Mo3WN4 (C2/m, #12)
functional: PET-MAD-S 1.6 (machine-learned potential)
polycrystalline shear modulus in the Voigt-Reuss-Hill approximation: 167.2 GPa
Hill-averaged Young's modulus: 424.5 GPa
Poisson's ratio (Hill): 0.269
polycrystalline P-wave velocity: 6.950 km s⁻¹
transverse acoustic velocity v_T in polycrystalline form: 3.907 km s⁻¹
Debye temperature Θ_D from the average sound velocity: 600.8 K

L10 CuAu (P4/mmm, #123), pressurized to 1.5 GPa
functional: PBE
volume change: -1.042 %

TaB2 (P63/mmc, #194)
functional: r²SCAN+rVV10
C44: 267.0 GPa
Poisson's ratio (Hill): 0.174
polycrystalline P-wave velocity: 7.380 km s⁻¹
transverse acoustic velocity v_T in polycrystalline form: 4.639 km s⁻¹
Debye temperature Θ_D from the average sound velocity: 713.0 K
expt.: TaB2 (P6/mmm): Debye temperature = 545 K

Al2YLaO6 (P-3m1, #164)
functional: PBEsol
CBM effective mass: 0.41 m₀

AlRbO2 (Fd-3m, #227)
functional: CHGNet 0.3.0 (machine-learned potential)
volume: 17 Å³/atom
expt.: volume = 15.47 Å³/atom (diffraction)

SnSi5C6 (Cm, #8), (001)-plane biaxial strain: +2.4%
functional: PBEsol
theoretical direct band gap: 1.168 eV

Mg4SSeTe2 (Amm2, #38)
functional: PBEsol+U
theoretical direct band gap: 1.715 eV

Hf2WTa4C7 (Cm, #8)
functional: PBE
volume: 11 Å³/atom

Co3NiFe8 (Pm-3m)
functional: revPBE
remark: doubtful: it includes the strain energy of another functional's geometry
formation energy: 0.5 eV/atom

In5P2As2Sb (R3m, #160)
functional: HSE06
theoretical energy gap: 0.0 eV

RuCo3Si8 (Cmmm, #65)
functional: GFN1-xTB (tight binding)
min. optical phonon freq. at Γ (imag. as negative): -25.58 1/cm

Al6InN7 (R-3m)
functional: PBEsol
volume: 9 Å³/atom